Calculated properties

When K2LiAs [R3m] is calculated with TASK (remark: doubtful), the hole effective mass mh* harmonically averaged over directions is 0.816 m0.

When copper trifluoride [C2/m] (-0.8% biaxial strain in the (001) plane) is calculated with PBEsol+D3(BJ), the net magnetization is 0.00 μB per atom.

When Ag2MgGeSe2Te2 [C2] is calculated with SevenNet-0 (machine-learned potential), the incompressibility is 40 GPa.

When TiNb2Pt [P42/mmc] is calculated with PBEsol, the DOS within ~0.2 eV of EF is 0.736 states/eV per atom, the Hill-averaged shear modulus GH is 98.08 GPa, the E_Hill is 254.5 GPa, the C11 is 400.1 GPa, the C12 is 124.2 GPa and the C13 is 112.0 GPa.

We ran rVV10 on ordered Sr1.75Ca0.25P [R3m] and found that its atomic volume is 40.7 Å^3/atom.

We ran optPBE-vdW on Sr2TiGaN [P4/mmm] and found that its atomic volume is 24.0 Å^3/atom.

When LaAgGaIn [F-43m] is calculated with PBEsol, the incompressibility is 70 GPa.

When γ-iron disilicide is calculated with PBEsol, the formation energy from the elements is -0.38 eV per atom. Measurements on FeSi2 (Cmce) find a formation enthalpy of -18.6 kcal/mol (298 K).

When BaMgAu2Si2 [P-3m1] is calculated with PBEsol (remark: doubtful), the unscreened plasma frequency along c is 3.806 eV and the ρλ figure of merit for c-axis transport is 18.94 10⁻¹⁶ Ω m².

When Sn3PtS7Te [R3m] is calculated with rev-vdW-DF2, the atomic volume is 24.9 Å^3/atom.

We ran LDA+U on orthorhombic cadmium metastannate and found that its theoretical Eg is 0.88 eV. Experiment gives CdSnO3 (Pnma) a band gap of 3.0 eV (powder).

When Hf2TaC2 [R-3m] (on the lattice of Hf2ZrC2) is calculated with HSE06, the DOS within ~0.2 eV of EF is 0.541 states/eV per atom.

When Ba2IrCu [R3m] (at 1 GPa) is calculated with r²SCAN+D3(BJ), the atomic volume is 32.8 Å^3/atom.

When gold monobromide [I4_1/amd] (on the lattice of AuCl) is calculated with r2SCAN, the average nearest-neighbor distance is 2.401 Å and the mean Br-site bond distance (CN = 2) is 2.401 Å.

We ran r2SCAN on Hf3ZrN4Se2 [Cm] and found that its effective mass of electrons is 0.42 m0.

When LaPd2Ga [P6_3/mmc] is calculated with LDA, the DOS within ~0.2 eV of EF is 0.496 states/eV per atom.